Compound; Symmetry; lab value; Functional; Density [g/cm³]; Mean distance to the nearest neighbour [Å]; Lattice constant a [Å]; Lattice constant c [Å]; Mean distance from the N site to its 4 nearest neighbours [Å]
trigonal Be₂MgN₂; P3̄m1; a = 2.955, c = 5.088 Å (diffraction); GGA-PBEsol; 3.081; 1.851; 2.939; 5.067; 1.767